Calculated properties

crystal	space group	case	method	result	measured
Ag₃In₈Ga(110) slab	Pm-3m	-	r2SCAN	surface energy γ 0.59 J/m2	-
Cu₂SiTe₃	Cmc2₁	temperature: 900, bands: hse06, carriers: holes, doping: 19	strained cells' stresses (r2SCAN)	input longitudinal modulus for the AMSET calculation 96 GPa	-
LiCu₂TaS₄	P-42m	temperature: 300	r2SCAN	largest principal value of the r2SCAN BTE lattice thermal conductivity tensor at 300 K 6.58 W/m·K; average lattice thermal conductivity κL at 300 K without isotope scattering (Boltzmann transport equation, r2SCAN) 5.06 W/m·K; four-phonon scattering fraction for heat-carrying modes at 300 K from the Boltzmann transport equation with r2SCAN 12.2 %; Λ50 at 300 K (phonon BTE, r2SCAN) 76.6 nm; lattice thermal conductivity along the a axis at 300 K from the Boltzmann transport equation with r2SCAN 6.58 W/m·K; b-axis lattice thermal conductivity at 300 K from the Boltzmann transport equation with r2SCAN 6.58 W/m·K	-
Ca9MnO8(AsO4)2	R-3m	-	r2SCAN+U+rVV10	calculated band gap 3.32 eV	-
scheelite-type barium tungsten oxide	-	-	r2SCANh	electronic contribution to the dielectric constant 3.17; lowest zone-centre optical mode frequency 63 cm^-1; highest phonon frequency at Γ with the non-analytical term correction 955 cm^-1	-
K4PbGe3	P-43n	temperature: 300	r2SCAN	largest principal value of the r2SCAN BTE lattice thermal conductivity tensor at 300 K 0.28 W/m·K; average lattice thermal conductivity κL at 300 K without isotope scattering (Boltzmann transport equation, r2SCAN) 0.28 W/m·K; four-phonon scattering fraction for heat-carrying modes at 300 K from the Boltzmann transport equation with r2SCAN 8.6 %; Λ50 at 300 K (phonon BTE, r2SCAN) 16.5 nm; lattice thermal conductivity along the a axis at 300 K from the Boltzmann transport equation with r2SCAN 0.28 W/m·K; b-axis lattice thermal conductivity at 300 K from the Boltzmann transport equation with r2SCAN 0.28 W/m·K	-
Sr2SnO4	P-62m	-	r2SCAN	density 5.91 g cm⁻³; formation energy with respect to competing phases 51 meV per atom; E_coh per atom 5.19 eV per atom	-
Nd₄NiMn₃O₁₂	P-1	-	r2SCAN+U	bulk modulus B 169 GPa	-
Ca₃Bi₂Sc₃Se₄(01-13) slab	P-3m1	-	r2SCAN+rVV10	surface energy γ 0.72 J/m2	-
rock-salt CaO	Fm-3m	-	PBE0	calculated minimum direct band gap 6.48 eV; density 3.37 g cm⁻³; formation energy with respect to competing phases -927 meV per atom	smallest direct gap = 7.08 eV (assigned to Γ though others put the least direct gap at X, at an unstated temperature), density = 3.35 g/cm³ (halite, calculated from molar volume)
HfSe3	P21/m	(10-3) surface	r2SCAN+rVV10	surface energy γ 0.33 J/m2	-
CsCdP	Cmce	-	r2SCAN+rVV10	total magnetic moment per atom 0.00 μB per atom	-
Be₃FeO₄	P-43m	-	r2SCAN+U	calculated band gap 2.92 eV	-
CaMg(O2)2	R-3	-	r2SCAN+rVV10	total magnetic moment per atom 0.00 μB per atom	-
SrMn(CO₃)₂	P-1	-	HSE06, on the structure from r2SCAN+U	electronic contribution to the dielectric constant 2.75	-
GaTeBr	Pnnm	carriers: electrons, per-atom: 0.05	PBEsol	Tc at 0.05 e/atom electron doping 12.6 K; superconducting critical temperature Tc at an electron doping of 0.05 per atom (anisotropic theory) 12.9 K; electron-phonon coupling strength with 0.05 extra electrons per atom 2.09; Allen-Dynes logarithmic average frequency ωln for n-type doping of 0.05 carriers per atom 6.0 meV	-